DFT results

| crystal | symmetry | case | method | remark | result | experiment |
|---|---|---|---|---|---|---|
| LiHTe | Pmc2_1, No. 26 | - | GGA-PBEsol | without LO-TO splitting | highest-frequency Γ mode without LO–TO splitting 2033 cm-1 | - |
| stannite Cu2ZnGeSe4 | - | (110)-plane biaxial strain: +1.5% | GGA-PBEsol | - | cell volume per atom 21.8 Å^3/atom | unstrained Cu2ZnGeSe4 (I-42m): volume 21.73 Å³/atom (diffraction) |